Calculated properties

formula & symmetry & system & functional & remark & result & expt. \\
\hline
silicon monophosphide & - & two-dimensional (2D) nanosheet & PBEsol & - & ionization energy 5.77 eV & - \\
C14 Laves phase TiFe$_{2}$ & P6$_{3}$/mmc & [11$\bar{2}$0] axis strained by +3%, remaining dimensions unchanged & MACE-MPA-0 (machine-learned potential) & - & energy relative to the unstrained cell 8.392 meV/atom; uniaxial stress, positive in tension 6.999 GPa & - \\
Cd$_{7}$Sb & P4/mmm & keeping the Cd$_{7}$Ge lattice & PBEsol & - & calculated band gap 0.00 eV & - \\
InGa3Se4 & P3m1 & - & HSE06@PBE & - & calculated band gap 1.30 eV & - \\
Mo$_{3}$NbS$_{4}$Se$_{4}$ & P3m1 & - & PBE+D3(BJ) & - & energy of formation -0.88 eV/atom & - \\
indium monobromide & Pm$\bar{3}$m & - & PBE & - & calculated smallest direct gap 1.089 eV & InBr (Cmcm): smallest direct gap 2.33 eV (2 K, polarised reflection) \\
3R-MoS2 & R3m & -3% biaxial strain in the (0001) plane & HSE06@PBE & - & calculated band gap 1.37 eV & - \\
InGa$_{3}$ & P6$_{3}$/mmc & - & SCAN & doubtful: it includes the strain energy of another functional's geometry & energy of formation 0.16 eV/atom & - \\